First-principles data

Mn3CoSi4 (space group R3)
functional: PBEsol
net magnetization: 0.18 Bohr magnetons per atom

CuCoZr4 (space group I422, no. 97), (111) slab
functional: r2SCAN
WF: 3.76 eV

MoYN2 (space group Pnma, no. 62)
functional: r2SCAN
degree of elongation of the equilibrium particle shape: 1.07
flatness of the Wulff construction: 1.031
dominant facet family's share of the equilibrium crystal shape (ECS) area: 24 %
weighted surface energy γ̄ (Wulff shape): 1.87 J/m^2
E_f of a 5 nm nanoparticle: -1.135 eV atom⁻¹
Wulff crystal sphericity: 0.95

CoLa3 (space group Pnma, no. 62)
functional: PBEsol
G: 14 GPa
Young's modulus E: 39 GPa

AlGaMg28Cu2O32 (space group Cmmm, no. 65)
functional: r2SCANh
volume per atom: 9.2 Å³/atom

BaTi5O11 (space group P21/c), interstitial Cu
functional: r2SCAN, against HSE06's band edges
deepest defect energy level (above the VBM or below the CBM, whichever is closer): 1.44 eV

Mg3Se2S (space group Cc, no. 9), Ru-on-Mg substitution (RuMg)
functional: the study of a defect (r2SCAN+rVV10, against HSE06's band edges)
mid-gap defect formation energy in the most favourable chemical-potential limit: 2.69 eV

Sn2AgAs3 (space group Cc, no. 9), (001) slab
functional: r2SCAN+rVV10
γ_surf: 0.67 J/m^2

Cu7Au5 (space group C2/m), (20-1) surface
functional: r2SCAN
γ_surf: 1.22 J/m^2

Sn3S4 (space group R-3m, no. 166)
functional: r2SCAN+rVV10
G: 18 GPa
Young's modulus E: 47 GPa

Nb10Ge6B (space group P-31m, no. 162)
functional: r2SCAN
volume per atom: 16.1 Å³/atom

Ni5O6 (space group C2/m, no. 12), (131) slab, slab: large
functional: RPBE
Ead of O using RPBE: 2.67 eV

Pb2Mg2As3P (space group C2, no. 5), (20-1) slab
functional: r2SCAN+rVV10
γ_surf: 0.66 J/m^2

Sr2SiS4 (space group P21, no. 4)
functional: r2SCAN
calculated Eg^dir: 3.73 eV
experiment: Sr2SiS4 (monoclinic P21/m): band gap = 4.35 eV (powder, diffuse reflectance)

BeTe (space group F-43m)
functional: HSE06
heat of formation: -0.50 eV atom⁻¹

InCd3AgS5 (space group P1, no. 1)
functional: r2SCAN+rVV10
volume per atom: 24.8 Å³/atom

Y4GeSe3 (space group I4/mmm), (100) surface
functional: PBEsol
γ_surf: 0.68 J/m^2

zirconium nitride iodide (space group R-3m, no. 166), H interstitial (H_i)
functional: the study of a defect in HSE06 (with r2SCAN+rVV10's lattice and size correction)
HSE06 acceptor ionisation energy of the defect, measured from the top of the valence band: 1.10 eV
deepest defect transition level measured from the nearer of the VBM and CBM (HSE06): 0.41 eV
Hi donor depth below the CBM, calculated with the HSE06 hybrid functional: 0.41 eV
HSE06 formation energy of H_i⁺ at the VBM (H2 gas reference): 0.28 eV

Cu2CdSiTe2S2 (space group C2)
functional: HSE06
calculated Eg^dir: 1.66 eV
calculated E_gap with SO coupling: 1.59 eV

Ir3Si2 (space group P-3m1)
functional: LDA
volume per atom: 13.8 Å³/atom

ScY3O6 (space group Ia-3, no. 206)
functional: HSE06
calculated Eg^dir: 5.36 eV

La2Ir2O7 (space group Fd-3m), (110) surface
functional: PBEsol
γ_surf: 1.20 J/m^2

AlScZnO4 (space group Cmcm, no. 63)
functional: r2SCAN
bulk modulus: 179 GPa

TbAsTe (space group Pnma, no. 62)
functional: r2SCAN
degree of elongation of the equilibrium particle shape: 1.02
flatness of the Wulff construction: 2.635
dominant facet family's share of the equilibrium crystal shape (ECS) area: 55 %
weighted surface energy γ̄ (Wulff shape): 0.38 J/m^2
E_f of a 5 nm nanoparticle: -1.247 eV atom⁻¹
Wulff crystal sphericity: 0.74

BaMg2O3 (space group Immm)
functional: r2SCAN
volume per atom: 13.2 Å³/atom

CaTlI3 (space group Cmcm, no. 63)
functional: r2SCAN
heat of formation: -1.43 eV atom⁻¹

VIr16Ca7O48 (space group P1, no. 1)
functional: r2SCAN
calculated band gap Eg: 0.23 eV

SnNa2Se3 (space group P21/c, no. 14), (100) slab
functional: r2SCAN
γ_surf: 0.17 J/m^2

Li7Pd5 (space group C2/m)
functional: r2SCAN
net magnetization: 0.00 Bohr magnetons per atom

Cd2HgMgTe4 (space group I-42m, no. 121), neutral Cd vacancy (VCd)
functional: r2SCAN+rVV10
change in total supercell magnetisation on introducing a vacancy: 0.00 μB

TlCuTe2 (space group I-42d)
functional: r2SCAN+rVV10
heat of formation: -0.14 eV atom⁻¹
experiment: TlCuTe2 (phase not stated): formation enthalpy = -72.6 kJ/mol, or -0.188 eV/atom (298 K, EMF)

Ge2Nb2O7 (space group P21, no. 4)
functional: r2SCAN
volume per atom: 13.7 Å³/atom